Calculated properties

Within GGA-PBEsol, an In_Ag center in beta-AgAlO2 (1 out of 8) is found to have a calculated widest gap near the Fermi level of 0.817 eV and a calculated gap between filled and empty levels of 0.817 eV. Experiment gives undoped AgAlO2 (Pna21) a band gap of 2.95 eV (powder).

HgTe (Cm) was studied in MS-B86bl, where its calculated band gap equals 0.00 eV. Experiment gives HgTe (F-43m) a band gap of 0 eV (a semimetal, at an unstated temperature).

Within HSE, Ti substituting for Ga (site 2 of 2) in beta-Ga2Se3 (Cc) (1 in 12) is found to have a calculated gap between filled and empty levels of 1.960 eV, a net spin moment of the cell of 1 μB and a largest spin moment on one atom of 0.852 μB.

Within r²SCAN, a (11-20) surface slab of Sr2LaTe3 (thickness ≈ 9 Å, indexed as {110} in the underlying cubic cell, Ca substituted for the outermost Sr) is found to have a work function of 2.96 eV.

Within TPSS, Ni substituting for Au in TaRuAu (I4mm) (1 in 9) (remark: doubtful: it includes the strain energy of another functional's geometry) is found to have a substitution energy of 0.27 eV.

Within PET-OMat-S (machine-learned potential), a V_Ta[0] center (site 2 of 2) in Ta2WMoN4 (P2/m) (32-atom simulation cell, with respect to the elemental phases) is found to have a defect formation energy of 2.30 eV.

Within GGA-PBEsol, a Na_Sr center (site 3 of 3) in SrSiO3 (P-1) (1 out of 6) is found to have a net spin moment of the cell of 1 μB and a largest spin moment on one atom of 0.141 μB.

A Cu_Zn[0] center (13-fold site) in Au2CuZn4 (R-3m) (28-atom supercell) was studied in r²SCAN (remark: doubtful), where its density of states within about 0.4 eV of the Fermi level equals 0.234 states/eV per atom.

The (010) surface of MnGa2O4 (C2/m) (4.5 Å film) was studied in r²SCAN (remark: not the ground state), where its electron affinity equals 3.66 eV.

A (110)-oriented surface of Zr4CN3 (P4/mmm) (11.5 Å thin film) was studied in LDA, where its density of states within about 0.2 eV of the Fermi level equals 0.363 states/eV per atom.

Within r²SCAN, Au substituting for Pt in SrMgHfPt2 (I-4m2) (1 in 10) is found to have a lattice constant a of 4.381 Å, a lattice constant c of 11.81 Å, a mean distance from the doped site to its 5 nearest neighbours of 2.778 Å and a change in volume per atom of 0.845 %.

Within PET-MAD-S 1.6 (machine-learned potential), CaScAuTe3 (P21/m) is found to have a bulk modulus of 43 GPa.

TaV3Mn2Os2 (I4mm) was studied in MACE-MPA-0 (machine-learned potential), where its energy of formation equals -0.29 eV/atom.

Within LDA, Si3C2Ge (Pmn21) is found to have a density of states within about 0.4 eV of the Fermi level of 0.116 states/eV per atom.

Sr2NiCu3Si2 (P3m1) was studied in MACE-MPA-0 (machine-learned potential), where its energy of formation equals -0.35 eV/atom.

K3RbNa2Ir2Br12 (Cm) was studied in HLE17, where its calculated band gap equals 2.12 eV.

A Zn_Sn[0] center (site 3 of 3) in Sr2Cu3ZnSn4 (P-4m2) (30-atom supercell) was studied in HSE, where its density of states within about 0.4 eV of the Fermi level equals 0.321 states/eV per atom.

A V_Ge[0] center (site 2 of 9) in SnGe9Si6 (R3m) (48-atom supercell) was studied in r²SCAN, where its mean outward shift of the defect site's first shell of neighbours equals -0.612 Å and its largest shift of a host atom equals 2.030 Å.

Within DD-RSH-CAM, a Pd_Ti center in TiS3 (P21/m) (1 out of 8) is found to have a calculated widest gap near the Fermi level of 0.919 eV and a calculated gap between filled and empty levels of 0.919 eV. In the lab, TiS3 (P21/m) shows an optical gap of 1.07 eV (at an unstated temperature, from the photocurrent's spectrum, on interconnected ribbons).

Within EV93, a (11-20)-oriented surface of La2CoAlO6 (R-3) (8.0 Å thin film) is found to have a calculated smallest direct gap of 0.569 eV.

Within rMS-RPBEl, a (101)-oriented surface of Hf4NiSi (P4/mcc) (8.0 Å thin film) is found to have a density of states within about 0.2 eV of the Fermi level of 0.939 states/eV per atom.

Within r²SCAN, the (100) surface of InGa4Sb5 (I-4) (19.6 Å film) is found to have an ionization energy of 4.74 eV.

Zr2Pt2S3Se5 (Pm) was studied in rev-vdW-DF2, where its energy of formation equals -0.93 eV/atom.

Within GGA-PBEsol, Gd4Sb3 (I-43d) is found to have a density of states within about 0.4 eV of the Fermi level of 3.055 states/eV per atom, a spin polarisation near the Fermi level of -76.14 % and a largest spin moment on one atom of 7.239 μB.

Within r²SCAN, a (0001)-oriented surface of ZrZn3 (P63/mmc) (10.8 Å thin film) is found to have a mean distance to the nearest neighbour of 2.679 Å, a distance between the film's outermost nuclei of 8.735 Å and a shortest distance between two atoms of 2.623 Å.

ZrPdAg (P63/mmc) was studied in HSE03, where its density of states within about 0.2 eV of the Fermi level equals 0.615 states/eV per atom.

The (101) surface of Sc2TiRh3 (P4/mmm) (11.9 Å film) was studied in GGA-PBEsol, where its calculated band gap equals 0.00 eV.

A (11-20)-oriented surface of CoPtGe4 (R-3m) (6.1 Å thin film) was studied in BEEF-vdW, where its calculated band gap equals 0.00 eV.

Within MACE-MPA-0+D3(BJ) (machine-learned potential), a (100)-oriented surface of Al2MoO6 (P42/mnm) (4.5 Å thin film) is found to have a surface energy of 1.26 J/m2.

The (100) surface of Tl2CdGeS4 (I-42m) (3.8 Å film) was studied in HSE, where its surface energy equals 0.20 J/m2.

A (11-20)-oriented surface of RbCrSe2 (R3m) (7.6 Å thin film) was studied in GGA-PBEsol, where its electron affinity equals 3.02 eV.

A Hg_Cu center in Cu2CoSnSe4 (I-42m) (1 out of 8) was studied in r2SCAN+rVV10 (remark: doubtful), where its net spin moment of the cell equals 0.000 μB and its largest spin moment on one atom equals 2.255 μB.